First-principles data

Ga2Al4N3As3 [Cm], -0.8% axial strain in the [100] direction | GGA-PBEsol | mean atomic volume 16 Å^3/atom
Pt3Cu2Ga [P2/m] | MACE-MPA-0 (machine-learned potential) | mean atomic volume 14 Å^3/atom
Al6CuNi5 [Immm] | BEEF-vdW | mean atomic volume 14 Å^3/atom
CdPb2SeTe2 [I-4m2] | GGA-PBEsol | mean atomic volume 40 Å^3/atom
Ge11C [P3m1] | GGA-PBEsol | mean atomic volume 21 Å^3/atom
TiNbNi2Zn2 [P-3m1], at 20 gigapascals | r²SCAN+SOC | mean atomic volume 12 Å^3/atom
L12 NbCo3 [Pm-3m] | MACE-MPA-0 (machine-learned potential) | mean atomic volume 12 Å^3/atom
AuRhCuZn [F-43m] | MS2 | mean atomic volume 14 Å^3/atom
IrPt [P4/nmm] | HSE | mean atomic volume 15 Å^3/atom
K4AuBr2Cl [P2/m] | r²SCAN | mean atomic volume 35 Å^3/atom
WPt3Zn2 [P4/mmm] | GGA-PBEsol | mean atomic volume 14 Å^3/atom
Pb6SiO8 [F-43m] | r²SCAN+rVV10 | mean atomic volume 20 Å^3/atom
CaZnGa [P63/mmc], at 0.5 gigapascals | HSE | mean atomic volume 22 Å^3/atom
MgZn2O3 [I4/mmm], biaxially strained by +2.25% in the (001) plane | rigid-ion Morse (force field) | mean atomic volume 9 Å^3/atom
Ba2Bi [I4/mmm] | HSE | mean atomic volume 46 Å^3/atom
rock-salt MgSe [Fm-3m], +1.2% uniaxial strain along [001] | r²SCAN | mean atomic volume 21 Å^3/atom
calcite CaCO3 | HSE | mean atomic volume 12 Å^3/atom [measured: volume 12.27 Å³/atom (diffraction)]
V4N2PAs [P-6m2] | MACE-MPA-0 (machine-learned potential) | mean atomic volume 11 Å^3/atom
MgHf3P4 [Pm-3m] | SCAN | mean atomic volume 18 Å^3/atom
YAgS2 [C2/m] | LDA | mean atomic volume 21 Å^3/atom
KAgF6 [R-3m], at 4.5 GPa | GGA-PBEsol | mean atomic volume 13 Å^3/atom
ZnI2 [P-3m1] | r²SCAN+D3(BJ) | mean atomic volume 32 Å^3/atom
ordered InSn0.5Ge0.5Te2 [P2/m] | GGA-PBEsol | mean atomic volume 29 Å^3/atom
AgZn2Ga [R3m] | r²SCAN+SOC | mean atomic volume 16 Å^3/atom
Ge3Si2C [I-4m2] | LDA | mean atomic volume 18 Å^3/atom
Sr2Sb2O2S3 [C2/m], -2.4% biaxial strain in the (001) plane | PBEsol+D3 | mean atomic volume 20 Å^3/atom
TlPN2 [Fd-3m] | PET-MAD-S 1.6 (machine-learned potential) | mean atomic volume 13 Å^3/atom
ScHfRuNi [F-43m] | HISS+SOC | mean atomic volume 16 Å^3/atom
ZrRuRhGa [F-43m] | HSE | mean atomic volume 15 Å^3/atom
Nb2Ir3Pt3 [Fmmm] | HSE | mean atomic volume 15 Å^3/atom
SF6 [Im-3m], at 8 gigapascals | CHGNet 0.3.0+D3(BJ) (machine-learned potential) | mean atomic volume 11 Å^3/atom [measured: SF6 (C2/m) at ambient pressure: volume 12.64 Å³/atom (diffraction)]
SrGe2 [I41/amd] | LDA | mean atomic volume 24 Å^3/atom [measured: SrGe2 (P-3m1): volume 25.11 Å³/atom (diffraction)]